[r²SCANh] CO32Sn3Sr24 [Pm-3m, no. 221]: mean atomic volume = 17 Å3/atom
[r²SCAN+rVV10] AgCuSiTe3 [P2_1/m, no. 11]: mean atomic volume = 24 Å3/atom
[r²SCAN+U] spinel CdFe2O4 [Fd-3m]: mean atomic volume = 12 Å3/atom
[r²SCAN] trigonal bismuth orthophosphate: mean atomic volume = 15 Å3/atom; vs measured: volume 15.08 Å³/atom (diffraction)
[r²SCAN] Zr2CSe MAX phase [P63/mmc]: mean atomic volume = 16 Å3/atom
[r²SCAN] As2Rh5Th [Immm, no. 71]: mean atomic volume = 17 Å3/atom
[r²SCAN+U] nickel(II) pyrovanadate (Ni2V2O7) [C2/m, no. 12]: mean atomic volume = 12 Å3/atom; vs measured: Ni2V2O7 (P21/c): volume 11.33 Å³/atom (diffraction)
[r²SCAN+rVV10] In3Sn [C2/m, no. 12]: mean atomic volume = 26 Å3/atom
[r²SCAN] BaLaMgO6Ru [R3, no. 146]: mean atomic volume = 13 Å3/atom
[r²SCAN] MoAlGe [P3212]: mean atomic volume = 15 Å3/atom
[r²SCAN] ReB2-type tungsten diboride, NM calculation: mean atomic volume = 10 Å3/atom; vs measured: WB2 (P6/mmm): volume 8.03 Å³/atom (diffraction)
[r²SCAN] B2MnMo [Amm2, no. 38]: mean atomic volume = 10 Å3/atom
[r²SCAN+U] O13Ti8 [R-3, no. 148]: mean atomic volume = 12 Å3/atom
[r²SCAN] Au2In3Tb3 [P-62m, no. 189]: mean atomic volume = 24 Å3/atom
[r²SCAN+rVV10] Ag4S5Te [P-1, no. 2]: mean atomic volume = 24 Å3/atom
[r²SCAN] ilmenite-type magnesium metagermanate [R-3, no. 148]: mean atomic volume = 10 Å3/atom; vs measured: volume 9.67 Å³/atom (diffraction)
[r²SCAN] C3NbZr2 [Pnma, no. 62]: mean atomic volume = 12 Å3/atom
[r²SCAN] AlN2Ta [P6_3/mmc, no. 194]: mean atomic volume = 9 Å3/atom
[r²SCAN+rVV10] Au2BaS4Sn [C222_1, no. 20]: mean atomic volume = 25 Å3/atom
[HSEsol] Ir7MoN16 [P1, no. 1]: mean atomic volume = 9 Å3/atom
[r²SCAN] CaAl2Si2-type As2BaCd2 [P-3m1, no. 164]: mean atomic volume = 28 Å3/atom
[r²SCAN+rVV10] BaOSb2Sr3 [I4mm, no. 107]: mean atomic volume = 32 Å3/atom
[r²SCAN+rVV10] raspite-type lead tungsten oxide: mean atomic volume = 15 Å3/atom; vs measured: volume 14.89 Å³/atom (diffraction)
[r²SCAN] NbNi [R-3m, no. 166]: mean atomic volume = 14 Å3/atom